Compound & Space group & Case & measured & Theory & Remark & Result \\
\hline
Ag-Al compound AgAl & P3m1 & - & - & GGA-PBEsol & - & mean density of states in a window of roughly ±0.4 eV centred on EF 0.314 states/eV per atom \\
platinum & I4/mmm & neutral C_i center, -1% biaxial strain in the (001) plane, 27-atom supercell & - & GGA-PBE & doubtful & mean density of states in a window of roughly ±0.4 eV centred on EF 1.364 states/eV per atom \\
TiPtSe2Te2 & P-3m1 & Al_Pt center, 1 out of 4 & - & r2SCAN+D3(BJ) & - & mean density of states in a window of roughly ±0.4 eV centred on EF 0.487 states/eV per atom; spin polarization ratio near the Fermi energy 4.18 %; cell spin magnetic moment 0.122 μ_B; maximum local spin moment 0.041 μ_B \\
Ti2CN & Amm2 & - & - & GGA-PBEsol & - & mean density of states in a window of roughly ±0.4 eV centred on EF 0.304 states/eV per atom \\
tantalum tungsten silicide (TaW2Si6) & C2/m & - & - & r²SCAN & - & mean density of states in a window of roughly ±0.4 eV centred on EF 0.214 states/eV per atom \\
Li-Pt compound LiPt7 & Fm-3m & Cu_Pt center (next to 2 Li and 10 Pt), 1 out of 28 & - & vdW-DF-C09 & - & mean density of states in a window of roughly ±0.4 eV centred on EF 0.947 states/eV per atom \\
tin germanide (SnGe7) & Amm2 & neutral V_Ge center (site 2 of 5), 32-atom host supercell & - & GGA-PBE & - & mean density of states in a window of roughly ±0.4 eV centred on EF 0.208 states/eV per atom \\
HfNbCN & P4/mmm & - & - & revPBE & - & mean density of states in a window of roughly ±0.4 eV centred on EF 0.364 states/eV per atom \\
stannite Cu2MnSnS4 & I-42m & - & ordered moment 4.28 μB (for Mn, at 2 K, by neutron diffraction, on a single crystal) & GGA-PBEsol & - & mean density of states in a window of roughly ±0.4 eV centred on EF 0.179 states/eV per atom; spin polarization ratio near the Fermi energy 14.13 %; maximum local spin moment 3.988 μ_B \\
Zn-Al compound ZnAl6 & R-3m & - & - & DFT-LDA & - & mean density of states in a window of roughly ±0.4 eV centred on EF 0.354 states/eV per atom \\
vanadium molybdenum telluride (VMo3Te8) & Pm & - & - & r2SCAN+rVV10+SOC & - & mean density of states in a window of roughly ±0.4 eV centred on EF 0.365 states/eV per atom \\
C2P2Te & - & two-dimensional crystal & - & GGA-PBE & - & mean density of states in a window of roughly ±0.4 eV centred on EF 0.211 states/eV per atom \\
PdSe2 & Pa-3 & - & - & optB88-vdW & - & mean density of states in a window of roughly ±0.4 eV centred on EF 0.561 states/eV per atom \\
tantalum disilicide & P3_212 & - & - & r²SCAN & - & mean density of states in a window of roughly ±0.4 eV centred on EF 0.283 states/eV per atom \\
Pb4HfNbTi2O12 & Amm2 & - & - & r²SCAN & doubtful & mean density of states in a window of roughly ±0.4 eV centred on EF 0.178 states/eV per atom \\
HfTi3 & P4/mmm & - & - & GGA-PBE & - & mean density of states in a window of roughly ±0.4 eV centred on EF 1.701 states/eV per atom \\
vanadium niobium carbide (VNbC2) & R-3m & neutral Vac_Nb center, 28-atom host supercell & - & GGA-PBE & - & mean density of states in a window of roughly ±0.4 eV centred on EF 0.392 states/eV per atom \\
Nb-W-Al compound NbWAl10 & P312 & Ge_Al center (site 2 of 5), 1 out of 30 & - & r²SCAN & doubtful: the average over energy may be far from the value at the Fermi level itself, and can even change the other way & mean density of states in a window of roughly ±0.4 eV centred on EF 0.228 states/eV per atom \\
Pt2GeSi & Pm & Sb_Ge center (site 3 of 4), Sb doping level: 25% & - & GGA-PBEsol & - & mean density of states in a window of roughly ±0.4 eV centred on EF 0.301 states/eV per atom \\
magnesium aluminum boride (MgAl3B8) & Pmmm & neutral V_B center (site 3 of 3), 48-atom host supercell & - & r²SCAN & - & mean density of states in a window of roughly ±0.4 eV centred on EF 0.142 states/eV per atom \\
Si3C2Ge & P3m1 & Bi_Ge center, 1 out of 4 & - & GGA-PBE & - & mean density of states in a window of roughly ±0.4 eV centred on EF 0.212 states/eV per atom \\
vacancy-ordered double perovskite Rb2WCl6 & Fm-3m & neutral Rb_i center, 36-atom host supercell & - & GGA-PBEsol & doubtful: the average over energy may be far from the value at the Fermi level itself, and can even change the other way & mean density of states in a window of roughly ±0.4 eV centred on EF 0.777 states/eV per atom \\
Zr2SiGe & Pmmm & - & - & r²SCAN & - & mean density of states in a window of roughly ±0.4 eV centred on EF 0.415 states/eV per atom \\
In3Sb & Pm-3m & - & - & DFT-LDA & - & mean density of states in a window of roughly ±0.4 eV centred on EF 0.480 states/eV per atom \\